Simulation summary

According to MACE-MPA-0 (machine-learned potential), Tl2OsBr6 [Fm-3m, #225] (on the lattice of K2OsBr6) has a lowest optical phonon at the zone centre (negative if imaginary) of -36.91 cm⁻¹.
According to PBEsol, Sc2AlN3 [Immm, #71] (-3% biaxial strain in the (001) plane) has a lowest optical phonon at the zone centre (negative if imaginary) of 231.7 cm⁻¹.
According to RPBE, a freestanding sheet of ferrous bromide (FeBr2) (+3% biaxial strain in its plane) has a lowest optical phonon at the zone centre (negative if imaginary) of 75.23 cm⁻¹.
At the MACE-MPA-0 (machine-learned potential) level, vacancy-ordered double perovskite Cs2PdI6 shows a lowest optical phonon at the zone centre (negative if imaginary) of 24.34 cm⁻¹.
According to AM05, half-Heusler ScNiSb [F-43m] has a lowest optical phonon at the zone centre (negative if imaginary) of 214.9 cm⁻¹.
At the PBE level, rhombohedral lanthanum aluminum oxide [R-3c, #167] shows a lowest optical phonon at the zone centre (negative if imaginary) of 27.09 cm⁻¹ and a mean electronic relative permittivity of 4.703. As measured, LaAlO3 (R-3c) has an electronic permittivity of 4.51 (perovskite, single crystal, FTIR reflectivity with factorized TO-LO fit).
According to PBEsol, CdI2-type palladium ditelluride (at 8 GPa) has a lowest optical phonon at the zone centre (negative if imaginary) of 108.8 cm⁻¹.
According to MACE-MPA-0 (machine-learned potential), MnCo3PbGe3 [R3, #146] has a lowest optical phonon at the zone centre (negative if imaginary) of 79.19 cm⁻¹.